First-principles data

Li2CdSnBr6 (R3)
functional: PBEsol
lowest optical-branch frequency at the BZ center (negative for an imaginary mode): 51.53 cm^-1
⟨ε_∞⟩: 4.778
orientationally averaged refractive index in the long-wavelength limit: 2.186

In3GaSb4 (Pm)
functional: r2SCAN
heat of formation: -0.22 eV atom⁻¹

YGe3 (Cmcm), -1% uniaxial strain along [010]
functional: CHGNet 0.3.0 (machine-learned potential)
remark: without LO-TO splitting
maximum zone-center phonon frequency (no LO-TO splitting): 187 cm^-1

Na5Ga2 (R-3m)
functional: r2SCAN
heat of formation: -0.03 eV atom⁻¹

Zn2AlGa3O8 (R-3m)
functional: MACE-MPA-0 (machine-learned potential)
polycrystalline shear wave velocity: 3.722 km s⁻¹
Θ_D (elastic): 564.4 K

CdInGaSe2Te2 (C2), at 1 GPa
functional: HSE06
calculated smallest valence-to-conduction band gap at the same k-point: 1.821 eV

L10 AuCu (P4/mmm)
functional: rMS-RPBEl
V/N: 14.4 Å^3/atom
measured: volume = 14.39 Å³/atom (diffraction)

In2Ga2PAs3 (R3m), +2% biaxial strain in the (10-10) plane
functional: PET-OMAD-S (machine-learned potential)
V/N: 25.4 Å^3/atom

InB3Sb4 (Cm)
functional: r2SCAN+rVV10
remark: doubtful: it includes the strain energy of another functional's geometry
heat of formation: 0.41 eV atom⁻¹

CaO2 (C2/c), +2% uniaxial strain along [010]
functional: SOGGA11
⟨ε_∞⟩: 3.225
orientationally averaged refractive index in the long-wavelength limit: 1.796
measured: unstrained CaO2 (tetragonal, I4/mmm): refractive index = 1.895 (at 589 nm)

Pd4Ag4AlGa (Cmmm)
functional: PBEsol
mean nearest-neighbour (NN) distance of gallium for a coordination number of 12: 2.674 angstrom

cubic NbC, +2.25% uniaxial strain along [111]
functional: optB88-vdW
V/N: 11.6 Å^3/atom
measured: unstrained NbC (Fm-3m): volume = 11.16 Å³/atom (diffraction)